compound & symmetry & case & theory & atomic volume [Å³/atom] & observed \\
\hline
AlCoIrZr & F-43m, No. 216 & - & PET-OMat-S (machine-learned potential) & 15 & - \\
AlBN2 & P3m1, No. 156 & - & TPSS & 8 & - \\
AgIrZn2 & I-4m2 & - & PET-OMat-S (machine-learned potential) & 15 & - \\
La2O6PdZn & R-3, No. 148 & - & HSE06 & 12 & - \\
AuCu3 & I4/mmm, No. 139 & - & r2SCAN+D3(BJ) & 13 & AuCu3 (Pm-3m): volume 13.08 Å³/atom (diffraction) \\
PdSbSe & Pmn21 & - & PBEsol & 22 & PdSbSe (P213): volume 21.02 Å³/atom (diffraction) \\
InW3 & Pm-3n, No. 223 & - & MS-PBEl & 17 & - \\
Ba2CuO3 & Immm & +1% uniaxial strain along [001] & HSE06 & 17 & - \\
Re2TiV9 & Cmmm, No. 65 & - & PBEsol & 13 & - \\
BiLa2O2PPd2 & P4mm, No. 99 & external pressure of 5 GPa & r2SCAN+D3(BJ)-ATM & 18 & - \\
CaF6NaRb2 & Fm-3m, No. 225 & external pressure of 6 GPa & PBEsol & 15 & - \\
Ag4ClI3 & Pm-3m, No. 221 & - & r2SCAN & 27 & - \\